Calculated properties

1. film of Ni2Si(001) (Pnma) on Ru(0001) (P63/mmc), coincidence cell 2: r²SCAN+rVV10 W_sep 4.52 J/m^2, shortest interatomic distance across the interface 2.34 Å, contact potential -0.0355 eV
2. Pb(111) (Fm-3m)/PtS2(0001) (P-3m1): r²SCAN+rVV10 with HSE06 band edges (remark: this method failed a lab check: a barrier's change between two metals on one substrate) n-SBH 0.421 eV, p-SBH 0.779 eV
3. monolayer BiOBr on Mo(110): r²SCAN+rVV10 work of separation without relaxation 0.695 J/m^2, vertical separation dz at the interface 2.58 Å, WF of the contact 4.80 eV, E_vac(with sheet) − E_vac(without sheet) -0.583 eV
4. CrSi2 [I4/mmm]: DFT (r2SCAN) ρ 5.16 g/cc, E_compound − E_competing phases -123 meV/atom, energy of cohesion 4.54 eV atom⁻¹, N(EF) 0.05 per eV per atom; vs experiment: CrSi2 (hexagonal, P6222): density 5 g/cm³ (theoretical density)
5. Fd-3m Lu2Sn2O7(110) on P42/nmc HfO2(100): r²SCAN+rVV10 with HSE06 band edges valence band offset of Lu2Sn2O7 with respect to HfO2 -0.0881 eV, conduction band offset of Lu2Sn2O7 with respect to HfO2 -1.94 eV
6. BeO(11-20) (P63mc)/SiO2(01-11) (P3221): r²SCAN+rVV10 with HSE06 band edges valence band offset of BeO with respect to SiO2 -0.440 eV, conduction band offset of BeO with respect to SiO2 1.29 eV
7. Al(100) (Fm-3m)/SrMg2Sb2(10-11) (P-3m1): r²SCAN+rVV10 with HSE06 band edges (remark: this method failed a lab check: a barrier's change between two metals on one substrate) n-SBH 0.824 eV, p-SBH 0.471 eV
8. GaAs(100) with a Nb overlayer: DFT (r2SCAN) interface energy 0.260 J/m^2
9. film of KF(100) (Fm-3m) on CuGaS2(101) (I-42d): r²SCAN+rVV10 W_sep 0.350 J/m^2, shortest interatomic distance across the interface 1.87 Å, interface dipole potential -1.58 eV
10. orthorhombic iron disilicide: evGW0 calculated E_gap 0.9 eV; vs experiment: band gap 0.81 eV (beta (orthorhombic), single crystal, 4 K, optical transmission)
11. PrMg(100) (Pm-3m)/SrTiO3(100) (Pm-3m): r²SCAN+rVV10 with HSE06 band edges (remark: this method failed a lab check: a barrier's change between two metals on one substrate; 4f levels left out) n-SBH 0.173 eV, p-SBH 3.16 eV
12. Imma MgB7(011) on F-43m InAs(110): r²SCAN+rVV10 W_sep 1.69 J/m^2, shortest interatomic distance across the interface 2.14 Å, interface dipole potential 0.906 eV
13. InAs/InAs0.125P0.875 on InAs0.75P0.25(001): HSE06 + spin-orbit coupling conduction band offset of InAs0.125P0.875 with respect to InAs 0.404 eV, valence band offset of InAs with respect to InAs0.125P0.875 0.288 eV, calculated bandgap of InAs 0.308 eV, calculated bandgap of InAs0.125P0.875 1.00 eV
14. fluorite-structured CeO2(111)/Ni(001) interface: r²SCAN+rVV10 with HSE06 band edges n-SBH 0.830 eV
15. ScCuBaTe3 [Cmcm]: r²SCAN+rVV10 adhesion energy per unit area on Ag(001) calculated with r2SCAN+rVV10 0.76 J/m^2, interfacial energy γ with the silver (001) surface calculated using r2SCAN+rVV10 1.02 J/m^2, Wad/W_coh with Ag(001) (r²SCAN+rVV10) 0.30
16. CuCdAlTe3 [Cm]: DFT (r2SCAN) magnetic moment 0.0 μB/atom
17. film of Au(111) (Fm-3m) on Tl2PtCl6(111) (Fm-3m): r²SCAN+rVV10 (remark: this method failed a lab check: work of separation) W_sep 0.612 J/m^2
18. Fd-3m LaRh2(110) on I-42d CuAlSe2(110): r²SCAN+rVV10 shortest interatomic distance across the interface 2.40 Å, interface dipole potential -0.941 eV
19. β-AlGaO3/β-Al0.75In0.5Ga0.75O3 on β-Ga2O3(001): a dielectric-dependent hybrid + spin-orbit coupling (remark: this method failed a lab check: barrier for holes) valence band offset of β-AlGaO3 with respect to β-Al0.75In0.5Ga0.75O3 -0.241 eV
20. film of Sr3P2O8(0001) (R-3m) on InSe(0001) (P63/mmc): r²SCAN+rVV10 W_sep 0.267 J/m^2, shortest interatomic distance across the interface 3.22 Å, interface dipole potential -0.299 eV
21. HfS3 on HfNCl: HSE06 with r²SCAN's spin-orbit shift calculated bandgap of HfNCl 3.37 eV, calculated bandgap of HfS3 1.94 eV
22. IrTiGe [Pnma], (210) surface plane: DFT (r2SCAN) surface energy σ 1.7 J/m^2
23. Pd6Cu3Sn [P21/m]: DFT (r2SCAN) cell volume per atom 14 Å³/atom
24. Fm-3m Rh2P(100) on F-43m InAs(100): r²SCAN+rVV10 shortest interatomic distance across the interface 2.35 Å, interface dipole potential -0.913 eV